Simulation summary

Task: estimate the DFT-HSE06 result for Ge3SSeTe4 (space group P3m1).
Answer: electronic density of states near the Fermi level (within about 0.2 eV) 0.546 states/eV per atom

Task: estimate the DFT (LDA) result for NbTiN₂ (space group Pmc2₁, #26) (on the lattice of NbMoN2).
Answer: electronic density of states near the Fermi level (within about 0.2 eV) 0.626 states/eV per atom

Q: What does DFT-PBEsol give for Rb2Te (space group P4/nmm)?
A: The V/N is 45.7 A^3/atom.

Task: estimate the optPBE-vdW result for NiCuAl (space group Imm2, #44).
Answer: electronic density of states near the Fermi level (within about 0.2 eV) 0.472 states/eV per atom, mean Fermi velocity ⟨vF⟩ 6.270 10⁵ m/s, free-carrier plasma energy averaged over all directions 6.899 eV and orientation-averaged ρλ product 7.289 10⁻¹⁶ Ω m²

Task: estimate the rev-vdW-DF2 result for platinum ditelluride (space group P3̄m1, #164) (-1.6% biaxial strain in the (0001) plane).
Answer: V/N 26.1 A^3/atom
In experiments on unstrained PtTe2 (P-3m1), the volume is 24.43 Å³/atom (diffraction).

Q: What does DFT-HSE06 give for HfV₂Al₄ (space group I4/mmm, #139)?
A: The wavenumber of the lowest-lying optical phonon at the Brillouin zone centre (negative if imaginary) is 95.42 cm^-1.

Task: estimate the DFT-r2SCAN result for CdAlPSe (space group R3m, #160).
Answer: E_f -0.69 eV atom⁻¹

Q: What does SevenNet-0 (machine-learned potential) give for Sc3PdGa3Ge2 (space group P-62m) (remark: without LO-TO splitting)?
A: The ω_max(Γ) is 186 cm^-1.

Q: What does PET-OMat-S (machine-learned potential) give for chalcostibite copper antimony disulfide (+1.2% uniaxial strain along [100])?
A: The energy relative to the unstrained structure is 0.763 meV atom⁻¹ and the uniaxial stress (tension positive) is 0.933 GPa.

Q: What does DFT-PBEsol give for La₄O₄TeS (space group Cmmm, #65) (-0.8% biaxial strain in the (100) plane)?
A: The energy relative to the unstrained structure is 1.232 meV atom⁻¹ and the average in-plane stress (tensile positive) is -1.221 GPa.

Task: estimate the DFT-HSE06 result for magnesium sulphide (space group P4₂/mnm, #136).
Answer: V/N 23.7 A^3/atom
When MgS (Fm-3m) is measured, the volume is 17.61 Å³/atom (diffraction).

Q: What does HSEsol give for SbAsP₆ (space group R3, #146)?
A: The calculated smallest direct gap is 1.394 eV.

Task: estimate the rVV10 result for In₃GaTe₄I₄ (space group P1, #1).
Answer: hole eff. mass (directional harmonic avg.) 0.323 m_0, modulus of rigidity (Hill average) 7.73 GPa, E_Hill 20.23 GPa, maximum zone-centre phonon frequency ω_max of the modelled cell 210.1 cm^-1, mixing energy relative to InTeI and GaTeI in the C2/m structure 3.869 meV atom⁻¹ and VRH Poisson's ratio 0.309

Q: What does DFT-PBEsol give for HfGe2TiO8 (space group Imm2)?
A: The calculated Eg is 1.60 eV.

Task: estimate the DFT-r2SCAN result for Mg₃Zn₂STe₄ (space group Cm, #8).
Answer: V/N 29.3 A^3/atom

Q: What does DFT-PBEsol give for AlIn6GaN8 (space group P3m1)?
A: The C44 is 51.79 GPa, the VRH Poisson's ratio is 0.318, the Vickers hardness predicted by an empirical model is 9.092 GPa, the longitudinal acoustic velocity (polycrystalline average) is 5.894 km s⁻¹, the transverse sound velocity vt of the polycrystalline aggregate is 3.042 km s⁻¹ and the Debye temperature from elastic constants is 417.6 K.

Q: What does DFT-PBEsol give for AuAg₂ (space group Immm, #71) (remark: without LO-TO splitting)?
A: The ω_max(Γ) is 150 cm^-1.

Task: estimate the DFT-PBEsol result for Hf2Sn2SeS (space group P4mm).
Answer: E_f -0.78 eV atom⁻¹

Q: What does DFT-r2SCAN give for Mn₄Ru₂Al₃Ga₃ (space group I4/mmm, #139)?
A: The ρ is 7.213 g cm⁻³, the average nearest-neighbor distance is 2.584 angstrom, the unit-cell parameter a is 4.349 angstrom, the unit cell dimension c is 17.34 angstrom, the mean separation ⟨d⟩ between aluminum and its 8 closest neighbors is 2.612 angstrom and the mean separation ⟨d⟩ between gallium and its 8 closest neighbors is 2.611 angstrom.

Q: What does DFT-PBEsol give for Ru₃ZnSi₂ (space group P4/mmm, #123)?
A: The E_f is -0.52 eV atom⁻¹.

Task: estimate the DFT-HSE06 result for cubic lead titanium oxide (space group Pm3̄m, #221).
Answer: V/N 12.1 A^3/atom
Experimentally, PbTiO3 (P4mm) has a volume of 12.62 Å³/atom (298 K, diffraction).

Q: What does DFT-r2SCAN give for LaGa₂AlSb₄ (space group C2/m, #12)?
A: The E_f is -0.22 eV atom⁻¹.

Q: What does DFT-r2SCAN give for MgYCu₂Ga₂ (space group P3̄m1, #164)?
A: The V/N is 17.4 A^3/atom.

Q: What does DFT-PBEsol give for Fr₂MgTe₂ (space group Ibam, #72)?
A: The calculated smallest direct gap is 2.126 eV.

Q: What does TASK give for MgBe₄S₂Se₃ (space group Imm2, #44)?
A: The calculated smallest direct gap is 3.905 eV.

Task: estimate the rev-vdW-DF2 result for MoSTe (space group C2/m).
Answer: electronic density of states near the Fermi level (within about 0.2 eV) 0.359 states/eV per atom

Task: estimate the r2SCAN+rVV10 result for Cu₂Si (space group P6̄2m, #189).
Answer: electronic density of states near the Fermi level (within about 0.2 eV) 0.207 states/eV per atom

Task: estimate the DFT-PBEsol result for Ca₂SeH₂ (space group I4/mmm, #139).
Answer: Debye temperature from elastic constants 393.5 K

Task: estimate the DFT (LDA) result for YGaO₂Te (space group P4mm, #99).
Answer: E_f -2.31 eV atom⁻¹

Q: What does DFT-r2SCAN give for MoV₄ (space group P1̄, #2)?
A: The electronic density of states near the Fermi level (within about 0.4 eV) is 1.289 states/eV per atom.

Task: estimate the PET-MAD-S 1.6 (machine-learned potential) result for V₂Rh₃Ir₃ (space group P6̄m2, #187) (remark: without LO-TO splitting).
Answer: ω_max(Γ) 254 cm^-1

Q: What does HISS give for Sc₃Te₂S₂ (space group C2/m, #12)?
A: The V/N is 23.6 A^3/atom.